{"compound": "Zn2Sn2Se3Te", "space_group": "P4mm", "method": "DFT (r2SCAN)", "atomic volume [Å³/atom]": 24.8}
{"compound": "LaSc₆AlN₈", "space_group": "C2/m", "method": "PET-OMAD-S (machine-learned potential)", "polycrystalline shear modulus in the Voigt-Reuss-Hill approximation [GPa]": 110.2, "E_Hill [GPa]": 275.5, "νH": 0.251, "longitudinal wave velocity of the polycrystalline aggregate [km s⁻¹]": 8.269, "S-wave velocity of the polycrystalline material [km s⁻¹]": 4.771, "θD from the mean sound velocity [K]": 693.8}
{"compound": "BaYCu₂Ga₂", "space_group": "P3̄m1", "system": "+2.4% [11̄00] uniaxial strain", "method": "DFT (r2SCAN)", "atomic volume [Å³/atom]": 23.0}
{"compound": "BaSc₄O₇", "space_group": "Pmmn", "method": "DFT (r2SCAN)", "mass density [g cm⁻³]": 3.883, "nearest-neighbor distance averaged over all atoms [Å]": 2.065, "cell parameter a [Å]": 3.943, "cell length b [Å]": 14.64, "c [Å]": 6.361, "⟨d⟩ from the Sc site to its 4 NNs [Å]": 2.044}
{"compound": "RuCoSi", "space_group": "P4/nmm", "system": "-1.5% biaxial strain parallel to (001)", "method": "DFT (r2SCAN)", "net magnetization [Bohr magnetons per atom]": 0.56}
{"compound": "Sn₇S₂Se₂Te₃", "space_group": "C2/m", "system": "-3% [100] uniaxial strain", "method": "DFT-PBEsol", "cell parameter a [Å]": 18.19, "cell length b [Å]": 4.289, "c [Å]": 10.47, "mass density [g cm⁻³]": 6.314, "nearest-neighbor distance averaged over all atoms [Å]": 2.928, "min. Sn–1NN distance [Å]": 2.871}
{"compound": "SrBi₂O₆", "space_group": "P3̄1m", "system": "+3% [112̄0] uniaxial strain", "method": "DFT (r2SCAN)", "atomic volume [Å³/atom]": 16.2, "experiment": "unstrained SrBi2O6 (P-31m): volume = 15.77 Å³/atom (diffraction)"}
{"compound": "PbAs", "space_group": "C2/m", "method": "DFT (r2SCAN)", "density of states within about 0.4 eV of the Fermi energy [states/eV per atom]": 0.189}
{"compound": "Ti₂ZrMoS₈", "space_group": "P2/m", "system": "-0.75% [100] uniaxial strain", "method": "HSE12", "computed electronic band gap [eV]": 0.00}
{"compound": "C12H16Cl4N2O6Pt", "space_group": "P-1", "system": "at 4 GPa", "method": "HISS", "electron effective mass m* [m₀]": 1.49}
{"compound": "Sr2CaBi2", "space_group": "Cmc21", "method": "DFT-PBEsol", "ΔEf [eV atom⁻¹]": -0.91}
{"compound": "Sc₂Pd₂Pb", "space_group": "P4/mbm", "method": "HSE03", "computed electronic band gap [eV]": 0.00}
{"compound": "NaAu₃TiTe₄", "space_group": "P4̄3m", "method": "DFT (LDA)", "remark": "doubtful: it includes the strain energy of another functional's geometry", "ΔEf [eV atom⁻¹]": -0.37}
{"compound": "PuZn2", "space_group": "Fd-3m", "method": "PET-OMat-S (machine-learned potential)", "longitudinal wave velocity of the polycrystalline aggregate [km s⁻¹]": 2.908, "S-wave velocity of the polycrystalline material [km s⁻¹]": 1.565, "θD from the mean sound velocity [K]": 195.0}
{"compound": "Ru₃CoAgAl₄", "space_group": "Fmm2", "system": "+1.2% biaxial strain parallel to (001)", "method": "DFT (r2SCAN)", "remark": "doubtful: the average over energy may be far from the value at the Fermi level itself, and can even change the other way", "density of states within about 0.2 eV of the Fermi energy [states/eV per atom]": 0.355}
{"compound": "CoC₆N₆H₃", "space_group": "P3̄1m", "method": "DFT-PBEsol", "remark": "doubtful", "electron effective mass m* [m₀]": 2.39}